DFT results

Calculations on MoNbS4 in Pm, No. 6 with PBE+D3(BJ) yield an atomic volume of 18 Å³ per atom.

Calculations on ZnSnO3 in C2/m (-2% uniaxial strain along [010]) with GGA-PBEsol yield a computed minimum direct band gap of 0.868 eV. In the lab, unstrained ZnSnO3 (R-3) shows a band gap of 3.7 eV (powder, optical absorption).

Calculations on Sr2Ag2SiGe in Pmm2 with PET-OMat-S (machine-learned potential) (remark: doubtful: it relaxed to a cell whose proportions differ from the given one's by over 8%) yield a Hill-averaged shear modulus GH of 22.00 GPa and a polycrystalline Young's modulus (Hill) of 56.54 GPa.

Calculations on ordered In0.75Ga0.25Sb in R3m, No. 160 with r²SCAN yield an atomic volume of 34 Å³ per atom.

With HSE06@PBE, we obtain for ZnMgSi2N4 in P2_1, No. 4 ([001] axis strained uniaxially by -3%) a computed Eg of 5.1 eV.

With GGA-PBE, we obtain for GaTe in R3m, No. 160 a computed minimum direct band gap of 0.456 eV. Experiment gives GaTe (P63/mmc) a smallest direct gap of 1.45 eV (film, optical transmission).

Calculations on bcc Fe in Im-3m, No. 229 ((001)-plane biaxial strain: +3%) with MEAM (force field) yield a strain energy of 14.49 meV atom⁻¹ and an average in-plane normal stress (+ tensile, − compressive) of 6.460 GPa.

Calculations on Sn2Ge3SiN8 in Cm (-1.2% uniaxial strain along [001]) with PET-OMAD-S (machine-learned potential) yield an atomic volume of 11 Å³ per atom.

Calculations on ordered W0.75Mo0.25Te2 in Pmm2, No. 25 (under biaxial strain of +3% in the (010) plane, other dimensions fixed) with GGA-PBE yield a computed Eg of 0.6 eV.

With GGA-PBEsol, we obtain for VNbC2 in P-6m2 a N(E) within ~0.2 eV of EF of 0.488 states/eV per atom, an avg. Fermi velocity vF of 4.356 10⁵ m/s, a Hill-averaged shear modulus GH of 147.6 GPa, a polycrystalline Young's modulus (Hill) of 382.8 GPa, an elastic stiffness c11 of 549.7 GPa and an elastic stiffness c12 of 175.3 GPa.

With GGA-PBE, we obtain for SnGeSi2O8 in C2, No. 5 a direction-averaged hole mass mh (harmonic mean) of 3.054 m_0.

Calculations on MoO3 in Cmcm, No. 63 (P = 1 GPa) with rev-vdW-DF2 (remark: doubtful: the gap is so narrow that the bands may be crossed or inverted) yield a computed minimum direct band gap of 0.899 eV. Experiment gives MoO3 (orthorhombic alpha-MoO3, Pnma) a smallest direct gap of 3.2 eV (nanostructure, diffuse reflectance spectroscopy).

Calculations on fcc Al ((110)-plane biaxial strain: -2.4%) with r²SCAN yield a D(EF) of 0.368 states/eV per atom and an avg. Fermi velocity vF of 15.39 10⁵ m/s.

With GGA-PBEsol, we obtain for CoYSrO4 in I4mm, No. 107 an atomic volume of 12 Å³ per atom.

Calculations on RbC8 in P6/mmm, No. 191 with r2SCAN+D4 yield a N(E) within ~0.2 eV of EF of 0.228 states/eV per atom.

With PET-MAD-S 1.6 (machine-learned potential), we obtain for δ′-NbN in P63/mmc (+2.4% uniaxial strain along [0001]) an atomic volume of 11 Å³ per atom. As measured, unstrained NbN (P63/mmc) has a volume of 10.55 Å³/atom (diffraction).

With GGA-PBEsol, we obtain for Ag2AsO3F in C2/c, No. 15 a lowest ω_opt(Γ) (< 0 if imaginary) of 21.04 cm-1.

With r²SCAN, we obtain for Hg2AuBi in F-43m an E_form of 0.2 eV/atom.

Calculations on ordered Sn0.5625Si0.4375 in Cm, No. 8 ((001)-plane biaxial strain: +3.6%) with r²SCAN yield an atomic volume of 29 Å³ per atom.

With r2SCAN+rVV10, we obtain for HfSiS in P4/nmm, No. 129 an atomic volume of 16 Å³ per atom. In experiments on it, the volume is 16.52 Å³/atom (diffraction).

Calculations on γ-SnF2 ((001)-plane biaxial strain: +2%) with GGA-PBEsol yield a strain energy of 0.707 meV atom⁻¹ and an average in-plane normal stress (+ tensile, − compressive) of 0.750 GPa.

Calculations on orthorhombic ZnSiN2 ([001] axis strained uniaxially by -3%) with GGA-PBEsol yield a maximum first-shell Zn–neighbour separation r_max of 2.040 angstrom and an average strain perpendicular to the loading direction of 0.685 %.

Calculations on PbCsBr2I in Amm2, No. 38 (uniaxial strain ∥ [100]: +3%, transverse dimensions constant) with PET-OMAD-S+D3(BJ) (machine-learned potential) yield a strain energy of 4.656 meV atom⁻¹ and a uniaxial stress (tension positive) of 1.161 GPa.

Calculations on ReMoS4 in P-3m1, No. 164 with LDA yield a N(E) within ~0.4 eV of EF of 0.433 states/eV per atom.

Calculations on Co2IrRu in P4/mmm, No. 123 with PET-OMat-S (machine-learned potential) yield a lowest ω_opt(Γ) (< 0 if imaginary) of 133.6 cm-1.

Calculations on GeHfO4 in Cmmm, No. 65 (uniaxial strain ∥ [001]: -2.4%, transverse dimensions constant) with GGA-PBE yield a lowest ω_opt(Γ) (< 0 if imaginary) of 117.9 cm-1.

With vdW-DF-cx, we obtain for Hf2ZrS6 in R-3 (+2% biaxial strain in the (0001) plane) a computed minimum direct band gap of 1.435 eV.

Calculations on NaSbO2 in P4mm, No. 99 ((110)-plane biaxial strain: +2%) with GGA-PBEsol (remark: doubtful) yield an atomic volume of 15 Å³ per atom.

With MACE-MPA-0 (machine-learned potential), we obtain for W4MoN5 in P-6m2 (-1% uniaxial strain along [0001]) an atomic volume of 10 Å³ per atom.

Calculations on Cd4SeTe3 in Pmm2 with AM05 yield a total energy with respect to the Pm structure of -2.04 meV atom⁻¹.

With GW (G0W0@PBE), we obtain for WSTe in P-3m1, No. 164 (under biaxial strain of -2.25% in the (0001) plane, other dimensions fixed) a computed minimum direct band gap of 1.835 eV.

With r²SCAN, we obtain for LaGaO3 in I4/mcm a computed Eg of 3.9 eV. Experiment gives LaGaO3 (orthorhombic perovskite, Pnma) a band gap of 4.4 eV.